Simulation summary

[DFT (r2SCAN)] (11-20)-oriented CaMg2Bi2 surface [P-3m1], 9.5 Å thick layer: CBM depth below vacuum = 3.22 eV
[DFT (LDA)] potassium tetrafluorogallate (KGaF4) [I-4m2], (1 0 0) facet, 11.2 Å thick layer: CBM depth below vacuum = 4.27 eV
[LAK] (10-10)-oriented 2H-aluminum phosphide surface, 16.7 Å thick layer: CBM depth below vacuum = 3.65 eV
[DFT (PBE)] (1 1 0)-oriented chalcopyrite zinc tin phosphide surface [I-42d], 7.9 Å thick layer: CBM depth below vacuum = 4.42 eV; vs experimental value: ZnSnP2 (chalcopyrite, I-42d): electron affinity = 4.25 eV
[HSE06@PBE] 2H-molybdenum ditelluride [P63/mmc], two-dimensional crystal, 1L: CBM depth below vacuum = 3.32 eV; vs experimental value: MoTe2 (P63/mmc): electron affinity = 4.14 eV (film, 5.6 nm, UPS valence edge combined with the Tauc gap)
[rVV10] Ge2Al2Se5 [P-3m1], two-dimensional crystal, 1L: CBM depth below vacuum = 5.26 eV
[PBE+D3(BJ)] SnBeS2 [Cm], two-dimensional crystal, thickness of 3 layers (remark: doubtful): CBM depth below vacuum = 4.56 eV
[DFT (PBEsol)] (10-10)-oriented B4 magnesium oxide surface, 8.6 Å thick layer: CBM depth below vacuum = 2.61 eV; vs experimental value: MgO (rocksalt, Fm-3m): electron affinity = 0.85 eV (300 K)
[HSE03] Pb3S2Se [P-3m1], (10-10) surface, 14.6 Å film: CBM depth below vacuum = 3.87 eV
[DFT (PBE)] (1 0 0)-oriented Si5C surface [I-4m2], d_slab = 7.1 Å, hydrogen termination: CBM depth below vacuum = 3.93 eV
[HSE06@PBE] CdZnTe2, (11-20)-oriented slab, ~9 Å slab cut parallel to {110} of the cubic parent structure, with Se occupying the outermost Te sites: CBM depth below vacuum = 3.63 eV
[DFT (PBE)] rubidium hexafluorostannate (Rb2SnF6) [P-3m1], (10-10) facet, 16.1 Å thick layer: CBM depth below vacuum = 2.09 eV
[rev-vdW-DF2] boron nitride (BN) [Fmm2], two-dimensional crystal, thickness of 5 layers: CBM depth below vacuum = 1.76 eV; vs experimental value: BN (cubic, F-43m): electron affinity = -0.3 eV
[DFT (PBE)] (1 0 1)-oriented bct carbon surface [I4/mmm], d_slab = 8.6 Å, hydrogen termination: CBM depth below vacuum = 0.96 eV
[DFT (PBE)] θ-Al2O3 [C2/m], (100) surface, 17.4 Å film: CBM depth below vacuum = 2.63 eV; vs experimental value: Al2O3 (phase not stated): electron affinity = 1.35 eV
[DFT (LDA)] indium sulfide (In2S3) [R-3], (11-20) facet, 9.7 Å thick layer: CBM depth below vacuum = 5.56 eV
[DFT (PBEsol)] (0 1 0)-oriented fergusonite yttrium niobate surface, 5.5 Å thick layer: CBM depth below vacuum = 3.08 eV
[DFT (PBE)] (11-20)-oriented InAlSb2 surface [R3m], 6.8 Å thick layer: CBM depth below vacuum = 4.58 eV
[PBE+D3(BJ)] CuTe2Cl [P21/c], two-dimensional crystal, 1L: CBM depth below vacuum = 4.16 eV
[HSE06@PBE] (11-20)-oriented Ge3Si surface [R3m], d_slab = 7.9 Å, hydrogen termination: CBM depth below vacuum = 3.01 eV
[PW91] (11-20)-oriented Sn2GeSi surface [R3m], d_slab = 8.5 Å, hydrogen termination: CBM depth below vacuum = 3.83 eV
[DFT (r2SCAN)] CsCl-type RbBr [Pm-3m], (110) surface, 17.3 Å film: CBM depth below vacuum = 1.05 eV
[WC] Ga2CO [P3m1], (11-20) surface, 6.6 Å film: CBM depth below vacuum = 5.19 eV
[DFT (PBEsol)] (1 0 0)-oriented GeSiO4 surface [Pmn21], 7.0 Å thick layer: CBM depth below vacuum = 5.82 eV
[DFT (PBEsol)] (11-20)-oriented CuPt-ordered InGaSb2 surface [R3m], 8.9 Å thick layer: CBM depth below vacuum = 3.98 eV
[DFT (PBEsol)] (1 0 0)-oriented InGa2PAs2 surface [Imm2], 4.1 Å thick layer: CBM depth below vacuum = 3.68 eV
[PBE+D3(BJ)] In2TeSe, two-dimensional crystal (remark: doubtful): CBM depth below vacuum = 3.94 eV
[rev-vdW-DF2] Mo4S5SeTe2 [Cm], two-dimensional crystal, thickness of 2 layers (remark: doubtful): CBM depth below vacuum = 3.89 eV
[HSE06@PBE] (1 0 0)-oriented InAl2As3 surface [I-4m2], 6.2 Å thick layer: CBM depth below vacuum = 4.70 eV
[PBEsol+D3(BJ)] (11-20)-oriented HgZn4S5 surface [R3m], 5.8 Å thick layer: CBM depth below vacuum = 3.67 eV
[DFT (r2SCAN)] β-Si3N4 [P63/m], (0001) surface, 4.4 Å film: CBM depth below vacuum = 4.39 eV; vs experimental value: Si3N4 (amorphous): electron affinity = 2.1 eV
[AM05] (0 1 0)-oriented α-lithium metaborate surface, 10.9 Å thick layer: CBM depth below vacuum = 0.74 eV